We ran r2SCAN on Al5P3As2 [I-4m2, tetragonal] (-1.5% equibiaxial strain in (110)) and found that its ε_s is 9.7.

When low quartz (silicon(IV) oxide) is calculated with PBEsol, the ε_s is 4.6. As measured, it has a static permittivity of 4.6 (α-quartz, single crystal).

We ran PBEsol on CdMgTe2 [P3m1, trigonal] (-1.5% equibiaxial strain in (0001)) and found that its ε_s is 9.3.

When WSSe [Pm, monoclinic] (-3.6% equibiaxial strain in (001)) is calculated with PBE+D3(BJ) (remark: doubtful), the ε_s is 12.7.

We ran PBE on ZnMgO2 [P3m1, trigonal] and found that its ε_s is 7.9.

We ran PBE on Al2SeS [Pmn2_1, orthorhombic] (-0.5% uniaxial strain parallel to [001]) and found that its ε_s is 9.2.

We ran PBEsol on Ga2InP3 [P3m1, trigonal] (+1.5% equibiaxial strain in (0001)) (remark: doubtful) and found that its ε_s is 14.1.

When rock-salt LiCl [Fm-3m] (+4.5% biaxial strain in the (110) plane, other dimensions held) is calculated with r2SCAN, the ε_s is 26.9. Experiment gives unstrained LiCl (NaCl type, Fm-3m) a static permittivity of 12 (infrared reflectivity oscillator fit).

We ran PBE on gallium mononitride [P6_3/mmc, hexagonal] (remark: doubtful) and found that its ε_s is 78.7. As measured, GaN (wurtzite, P63mc) has a static permittivity of 9.

We ran r2SCAN on w-boron nitride (+3% uniaxial strain parallel to [0001]) and found that its ε_s is 7.1. Experimentally, unstrained BN (phase not stated) has a static permittivity of 4 (ceramic, hot-pressed, approximate).

When marcasite ferrous disulfide (+1% equibiaxial strain in (001)) is calculated with LDA (remark: doubtful), the ε_s is 27.9. Experiment gives unstrained FeS2 (Pa-3) a static permittivity of 24.11.

We ran PBE+D3 on wurtzite magnesium telluride (+2.4% uniaxial strain parallel to [0001]) and found that its ε_s is 7.8. Experimentally, unstrained MgTe (β, wurtzite, P63mc) has a static permittivity of 6.1.

When zinc-blende germanium carbide (+2.4% uniaxial strain parallel to [111]) is calculated with r2SCAN, the ε_s is 10.7.

We ran PBEsol on AlGa2PAs2 [I-4m2, tetragonal] (remark: doubtful) and found that its ε_s is 13.4.

We ran PBEsol+D3(BJ) on 2H-copper aluminum dioxide [P6_3/mmc, hexagonal] (+1.2% equibiaxial strain in (0001)) and found that its ε_s is 9.6. Experiment gives unstrained CuAlO2 (R-3m) a static permittivity of 9.3 (single crystal, in the basal plane, infrared reflectance and fringe fit).

We ran PBE on wurtzite AlSb [P63mc] (+1% biaxial strain in the (11-20) plane, other dimensions held) (remark: doubtful) and found that its ε_s is 13.4. As measured, unstrained AlSb (F-43m) has a static permittivity of 12.04.